Calculated properties

compound & symmetry & system & measured & functional & remark & result \\
\hline
CGe & - & sheet, two layers, turned 180°, C over Ge & - & GFN1-xTB (tight binding) & - & interlayer binding energy of the bilayer 0.163 J/m^2 \\
Re2Mo2S2Se5Te & P3m1 & 4 + 4 superlattice & - & PBE+D3(BJ) & - & formation energy per atom -0.4 eV/atom \\
BLi & P6$_3$/mmc & - & - & PBE & - & calculated E$_g$ 0.0 eV \\
Al$_3$As$_2$Ga$_3$Sb$_4$ & Pm & 1 + 1 superlattice & - & PET-OMat-S (machine-learned potential) & - & G$_{VRH}$ 30.46 GPa; Hill-averaged Young's modulus 76.01 GPa \\
SSeZr & - & sheet, two layers, turned 180°, S over Se & - & PBE+D3(BJ) & - & lattice parameter along the a axis 3.697 angstrom; average distance from each atom to its closest neighbor 2.601 angstrom; thickness t measured between outermost atomic centres 9.518 angstrom; distance between the centres of the two layers 6.466 angstrom \\
B$_2$FeNi & Pmn2$_1$ & - & - & r2SCAN & - & calculated E$_g$ 0.0 eV \\
SbScSe$_2$Te & - & sheet, two layers, parallel, Te over Sb & - & MACE-MPA-0+D3(BJ) (machine-learned potential) & - & interlayer binding energy of the bilayer 0.453 J/m^2 \\
CoNiAgCuSn4 & Pm & 2 + 2 superlattice & - & PBEsol & - & formation energy per atom -0.1 eV/atom \\
Ge$_2$NiPt & Pmn2$_1$ & - & - & PBEsol & doubtful: it includes the strain energy of another functional's geometry & formation energy per atom -0.4 eV/atom \\
MoS$_2$ & - & sheet & - & r2SCAN & - & electron affinity (EA) 4.2 eV \\
Hg$_2$PbS$_2$Te$_2$Zn & P3m1 & 1 + 1 superlattice & - & PBE+D3 & doubtful: the gap is so narrow that the bands may be inverted & hole effective mass m$_h$* harmonically averaged over directions 0.383 m0 \\
NiPtFe2 & P4/mmm & 2 + 2 superlattice & - & RPBE & - & DOS within ~0.4 eV of E$_F$ 0.804 states/eV per atom; spin polarization around the Fermi energy -52.46 %; largest on-site spin moment 2.869 Bohr magnetons \\
CNZr$_3$ & R$\bar{3}$ & - & - & PET-OMat-S (machine-learned potential) & - & compression modulus 177 GPa \\
Ge$_6$PbSi$_4$Sn & Pmm2 & 1 + 1 superlattice & - & SCAN & - & calculated E$_g$ 0.0 eV \\
WMo3 & P4/mmm & - & - & PET-OMAD-S (machine-learned potential) & - & formation energy per atom 0.0 eV/atom \\
fcc Rh & - & - & volume 13.75 Å³/atom (diffraction) & LDA & - & cell volume per atom 13 Å^3/atom \\
GaInSe$_2$ & - & sheet, two layers, parallel, Se over a hollow & - & r2SCAN+D3(BJ) & - & calculated minimum direct energy gap 1.451 eV \\
C$_2$N$_2$NbTaZr$_2$ & Pc & 2 + 2 superlattice & - & PBEsol & - & formation energy per atom -1.2 eV/atom \\
Ge$_2$Ni$_2$PdRuSi$_2$ & Pm & 1 + 1 superlattice & - & r2SCAN+rVV10 & - & cell volume per atom 14 Å^3/atom \\
S$_2$Se$_2$SnZr & C2 & 1 + 1 superlattice & - & PBE & - & density 3.567 g/cm3; average distance from each atom to its closest neighbor 2.470 angstrom; lattice parameter along the a axis 8.705 angstrom; length of lattice vector b 10.54 angstrom; lattice constant c 6.109 angstrom; cell angle beta (conventional cell) 134.2 deg \\
CoFe$_3$MnNi$_3$ & Pmm2 & 2 + 2 superlattice & - & PBEsol & - & formation energy per atom 0.1 eV/atom \\
BrNTh & P4/nmm & - & - & LDA & doubtful & hole effective mass m$_h$* harmonically averaged over directions 1.015 m0 \\
InSbSe$_2$Te & - & sheet, two layers, turned 180°, Te over Se & - & PBE+D3(BJ) & - & interlayer binding energy of the bilayer 0.256 J/m^2 \\
InGaPSb & P3m1 & - & - & PET-MAD-S 1.6 (machine-learned potential) & - & formation energy per atom -0.2 eV/atom \\